Simulation summary

CdHgSTe (space group P3m1) (+1.5% biaxial strain in the (11-20) plane) was studied in Stillinger-Weber (force field) (remark: without LO-TO splitting), where its ω_max(Γ) equals 345 1/cm.

Within PET-OMat-S (machine-learned potential), MgMn3Se2Te2 (space group P3m1, no. 156) (remark: without LO-TO splitting) is found to have an ω_max(Γ) of 269 1/cm.

Within SevenNet-0 (machine-learned potential), BaCoGa6 intermetallic (space group P4/mmm, no. 123) (remark: without LO-TO splitting) is found to have an ω_max(Γ) of 191 1/cm.

β-InSe (-2% uniaxial strain along [0001]) was studied in rVV10 (remark: without LO-TO splitting), where its ω_max(Γ) equals 212 1/cm. As measured, unstrained InSe (P63/mmc) has a highest zone-centre phonon of 227 cm⁻¹ (micro-Raman at room temperature).

Cd2ZnSe2Te (space group P3m1) was studied in MACE-MPA-0 (machine-learned potential) (remark: without LO-TO splitting), where its ω_max(Γ) equals 198 1/cm.

Nb3Ru6AlAg2 intermetallic (space group Immm, no. 71) was studied in MACE-MPA-0 (machine-learned potential) (remark: without LO-TO splitting), where its ω_max(Γ) equals 314 1/cm.

Within PET-OMat-S (machine-learned potential), Ga4Al4Sb5As3 (space group P3m1, no. 156) (remark: without LO-TO splitting) is found to have an ω_max(Γ) of 339 1/cm.

C18H10F3NO6S4 (space group P-1, no. 2) (at 1 GPa) was studied in PET-OMat-S+D3(BJ) (machine-learned potential) (remark: without LO-TO splitting), where its ω_max(Γ) equals 3151 1/cm.